Computed values

| Crystal | Space group | Case | Method | Result | measured |
|---|---|---|---|---|---|
| AsBiGa2 | No. 122 | - | PET-OMAD-S (machine-learned potential) | volume 27 Å³ per atom | - |
| rubidium hafnium chloride | No. 148 | - | SG4 | mean electronic relative permittivity 2.842; long-wavelength refractive index (mean over directions) 1.686; birefringence (extraordinary less ordinary index) 0.000 | - |
| BaRhCoP2 | I-4m2 | on the lattice of BaRhCoAs2 | DFT-r2SCAN | lowest optical phonon at the zone centre (negative if imaginary) 66.21 cm⁻¹ | - |
| zinc metastannate | No. 38 | - | GW (G0W0 from r2SCAN) | computed smallest direct gap 2.483 eV | ZnSnO3 (R-3): band gap = 3.7 eV (powder, optical absorption) |